DFT results

We ran DFT-r2SCAN on Mg₅Zn(NO₃)(OH)₇F₄ in P2₁ and found that its bulk modulus is 43 GPa. We ran DFT-r2SCAN on K4ZnGa12Sb4P6 in I-43m and found that its formation energy is -0.41 eV per atom. We ran r²SCAN+rVV10 on RbK₂Bi₂InS₆ in P3̄m1 and found that its shear modulus is 25 GPa and its Young's modulus is 64 GPa. When the (11-24) surface of CaSiTeO6 in P6322 is calculated with DFT-r2SCAN, the surface energy is 1.14 J/m². We ran r²SCAN+U on TiV₂O₇ in P1̄ (temperature: 300) and found that its lattice thermal conductivity along c at 300 K by the Boltzmann equation in r2SCAN+U is 2.13 W/(m K). When Mg₂NiCu₃ in R3̄m (spin-orbit: if heavy) is calculated with DFT-r2SCAN, the resistivity at 300 K of a square wire 8 nm wide in r2SCAN, with any correction for spin-orbit coupling is 18.8 μΩ cm. When magnesium oxide in P6₃/mmc is calculated with DFT-r2SCAN, the formation energy is -2.93 eV per atom. Experiment gives MgO (Fm-3m) a formation enthalpy of -601.7 kJ/mol (298 K, Kubaschewski thermochemical tables). When Te₈S in C2 is calculated with DFT-r2SCAN, the net magnetic moment is 0.00 μB per atom.